First-principles data

wurtzite AlSb [P63mc] by HSE06 => calculated bandgap energy 1.60 eV [experimental value: AlSb (phase not stated): band gap 1.6 eV (indirect, conduction minimum near X)]
stannite Cu2HgSiTe4 by r²SCAN => lattice parameter a 6.151 Å, unit-cell edge length c 11.85 Å, theoretical density 6.419 g/cm3, nearest-neighbor distance averaged over all atoms 2.596 Å [experimental value: a = 6.092, c = 11.831 Å (tetragonal), density 6.5416 g/cm³ (tetragonal, calculated from X-ray cell)]
indium phosphide (InP) [P-6m2] by GFN1-xTB (tight binding) => B_0 87 GPa [experimental value: InP (zincblende, F-43m): bulk modulus 72 GPa]
CrCoBr4 [Cmmm], at 2 GPa by PBEsol => mean density of states in a window of roughly ±0.2 eV centred on E_F 0.695 states/eV per atom, spin polarization near E_F 99.85 %, largest on-site spin moment 3.103 μB
thallium tetrafluoroaluminate (TlAlF4) [P4/mmm], under uniaxial strain of -1.5% in the [001] direction by PBEsol => lattice parameter a 3.655 Å, unit-cell edge length c 6.225 Å, theoretical density 6.137 g/cm3, nearest-neighbor distance averaged over all atoms 1.982 Å, d_min(Al–first shell) 1.776 Å, distance from aluminum to the furthest atom in its first coordination sphere 1.828 Å [experimental value: unstrained TlAlF4 (P4/mmm): a = 3.659, c = 6.438 Å (diffraction); unstrained TlAlF4 (tetragonal, P4/mmm): density 6.09 g/cm³]
Cr2AlNbS6 [R3] by PBE (remark: doubtful: it includes the strain energy of another functional's geometry) => formation energy per atom -0.79 eV atom⁻¹
Hf5MoC4 [P-3m1], at 6 GPa by PBEsol => relative change in volume ΔV/V_0 -3.490 %
CrB-type SrSi [Cmcm], +2.4% biaxial strain in the (100) plane by PBE => distance from strontium to the furthest atom in its first coordination sphere 4.144 Å, strain along the (100) plane normal -1.443 %
lithium iodide (LiI) [Fm-3m] by PET-MAD-S 1.6 (machine-learned potential) => B_0 21 GPa [experimental value: bulk modulus 18.83 GPa (rock salt, single crystal, from stiffness constants)]
2H-aluminum phosphide by PBE0@PBE => calculated smallest valence-to-conduction band gap at the same k-point 3.884 eV [experimental value: AlP (zincblende, F-43m): smallest direct gap 3.62 eV (298 K)]
2H-CuGaO2 [P63/mmc], +2% biaxial strain in the (0001) plane, other dimensions held by PBE => strain energy per atom 7.539 meV/atom, average in-plane stress (σ_xx + σ_yy)/2 (tensile > 0) 5.403 GPa
Sb3As [R-3m], (0001) biaxial strain, ε = +1.5% by PET-OMAD-S (machine-learned potential) => strain energy per atom 3.339 meV/atom, average in-plane stress (σ_xx + σ_yy)/2 (tensile > 0) 1.249 GPa
MgZnO2 [I-42d] by GLLB-SC => calculated smallest valence-to-conduction band gap at the same k-point 4.297 eV [experimental value: MgZnO2 (alloy, P63mc): band gap 4.5 eV (film)]
SrAl2HfO6 [P4/mmm] by PBE => calculated smallest valence-to-conduction band gap at the same k-point 2.840 eV
MgZn2S2Se [Imm2] by GLLB-SC => hole conductivity effective mass (directional harmonic mean) 0.484 m0
GeSi3 [Cm] by GFN1-xTB (tight binding) => hole conductivity effective mass (directional harmonic mean) 0.257 m0
La2YAlO6 [P4/mmm] by r²SCAN (remark: doubtful) => hole conductivity effective mass (directional harmonic mean) 0.690 m0
θ-tantalum nitride [P-6m2], (0001) biaxial strain, ε = +0.5% by r²SCAN => mean density of states in a window of roughly ±0.2 eV centred on E_F 0.034 states/eV per atom
TiCoSi [P-62m], -2.4% biaxial strain in the (11-20) plane by PET-OMat-S (machine-learned potential) => strain energy per atom 15.15 meV/atom, average in-plane stress (σ_xx + σ_yy)/2 (tensile > 0) -8.044 GPa
NaTl2MnO3 [P4_2/mnm] by PBE+U => lattice parameter a 9.648 Å, unit-cell edge length c 5.667 Å
IrRhCo2 [Cm] by PET-OMat-S (machine-learned potential) => formation energy per atom 0.04 eV atom⁻¹
Na8InAg3Pb4 [P-6m2] by PBE => average volume per atom 29.3 Å^3/atom
NaLiY2S4 [Cm] by PBEsol => electron effective mass m* 0.47 m0
CdZnO2 [Cm], -1% biaxial strain in the (001) plane by PBE => distance from cadmium to the furthest atom in its first coordination sphere 2.256 Å, strain along the (001) plane normal 1.156 %